Computed values

GGA-PBEsol predicts that InGa<sub>2</sub>Al<sub>2</sub>Sb<sub>5</sub> in R3m has a volume of 30 Å³ per atom.
MACE-MPA-0+D3(BJ) (machine-learned potential) predicts that NaNbO<sub>3</sub> in R3m (uniaxial strain ε = +0.8% along [0001]) has an energy relative to the unstrained cell of 0.380 meV/atom and a uniaxial stress, positive in tension of 1.179 GPa.
GGA-PBEsol predicts that LiAg<sub>2</sub>Cd in Fm-3m has a bulk modulus of 74 GPa.
GGA-PBE gives ordered GaP<sub>0.5</sub>As<sub>0.5</sub> in P3m1 (lattice fixed to that of In<sub>2</sub>PAs) (remark: doubtful) an elastic constant C44 of 26.95 GPa, a Poisson's ratio (Hill average) of -0.023, a longitudinal speed of sound in a polycrystal of 3.932 km/s, a transverse speed of sound in a polycrystal of 2.812 km/s and an elastic Debye temperature of 298.4 K.
GGA-PBE gives Ni<sub>2</sub>Ga<sub>3</sub>Ge in Fd-3m a volume of 15 Å³ per atom.
GGA-PBEsol gives PdNi<sub>3</sub>Ge<sub>2</sub>Si<sub>2</sub> in Pm (at 5 gigapascals) a lattice constant a of 5.341 Å, a lattice constant b of 3.354 Å, a lattice constant c of 5.719 Å, a density of 7.843 g/cm³, a mean distance to the nearest neighbour of 2.319 Å and a shortest distance from Pd to its first shell of neighbours of 2.416 Å.
PET-OMat-S (machine-learned potential) predicts that BeCdSi<sub>2</sub>P<sub>4</sub> in I-4 has a formation energy of -0.3 eV per atom.
PET-OMat-S (machine-learned potential) gives Mg2Ag3In3 in P-6m2 (-2.4% biaxial strain in the (0001) plane) a volume of 21 Å³ per atom.
HSE06 gives ordered RuGe<sub>0.75</sub>Si<sub>0.25</sub> in R3 (+2% (11-20) biaxial strain) (remark: doubtful: the step to a band edge, which was taken from another method's bands, may not hold here) a theoretical band gap of 0.5 eV.
GGA-PBEsol gives ordered Cd<sub>0.8</sub>Zn<sub>0.2</sub>Se in I-4m2 (uniaxial strain ε = +0.8% along [001]) a mean electron effective mass of 0.06 electron masses.
When unstrained CdSe (P63mc) is measured, the electron mass is 0.13 m_e (at Γ). LDA (VWN) gives wurtzite CdSe (-2.4% (0001) biaxial strain) (remark: doubtful: the gap is so narrow that the bands may be inverted) a mean electron effective mass of 0.03 electron masses.
HSE06@PBE predicts that AlYO3 in P3m1 (at 2 GPa) has a theoretical band gap of 4.8 eV.
GGA-PBEsol predicts that Hf<sub>2</sub>VN<sub>3</sub> in P2<sub>1</sub>/m has a net magnetic moment of 0.2 μB per atom.
GGA-PBEsol gives Sr2TiBiO6 in Fm-3m a density of states within about 0.2 eV of the Fermi level of 0.198 states/eV per atom.
PET-OMat-S (machine-learned potential) predicts that a 2D sheet of PbSnNF (-2.4% equibiaxial in-plane strain) (remark: doubtful: it relaxed to a cell whose proportions differ from the given one's by over 8%) has an energy relative to the unstrained cell of 7.500 meV/atom and a mean in-plane stress, positive in tension of -1.454 N/m.
PET-OMat-S (machine-learned potential) gives Nb8Ni2AlSi in P422 an elastic constant C44 of 86.10 GPa, a Poisson's ratio (Hill average) of 0.308, a longitudinal speed of sound in a polycrystal of 6.028 km/s, a transverse speed of sound in a polycrystal of 3.174 km/s and an elastic Debye temperature of 415.1 K.
GGA-PBEsol predicts that Pb<sub>2</sub>ZrTiO<sub>6</sub> in P4mm (at 2.5 gigapascals) has a volume of 13 Å³ per atom.
GGA-PBE predicts that ZrAlN<sub>2</sub> in P-3m1 has a density of states within about 0.2 eV of the Fermi level of 0.248 states/eV per atom and a mean Fermi velocity of 6.886 10⁵ m/s.
SevenNet-0+D3(BJ) (machine-learned potential) predicts that ScYAl<sub>2</sub>N<sub>4</sub> in P2/m (-1.5% (010) biaxial strain) has an energy relative to the unstrained cell of 5.656 meV/atom and a mean in-plane stress, positive in tension of -5.753 GPa.
GGA-PBE predicts that NbMoAl<sub>4</sub> in F222 has a density of 5.090 g/cm³, a mean distance to the nearest neighbour of 2.696 Å, a lattice constant a of 5.034 Å, a lattice constant b of 8.429 Å, a lattice constant c of 9.127 Å and a mean distance from the Nb site to its 10 nearest neighbours of 2.793 Å.
Experimentally, unstrained TiO2 (phase not stated) has a band gap of 3.2 eV (bulk). GW (G0W0@PBE) gives TiO<sub>2</sub> in P4<sub>2</sub>/nmc (lattice fixed to that of HfO<sub>2</sub>) a theoretical band gap of 2.9 eV.
GGA-PBE predicts that Al<sub>6</sub>PAs<sub>3</sub>Sb<sub>2</sub> in Cm (at 4 gigapascals) has a theoretical band gap of 0.7 eV.
GGA-PBEsol predicts that PbTi<sub>2</sub>SnO<sub>6</sub> in P4/mmm (remark: doubtful) has a mean electron effective mass of 0.65 electron masses.
Experiment gives Ba2CaOsO6 (Fm-3m) at ambient pressure a volume of 14.60 Å³/atom (diffraction). GGA-PBEsol predicts that Ba2CaOsO6 in Fm-3m (at 3 GPa) has a volume of 14 Å³ per atom.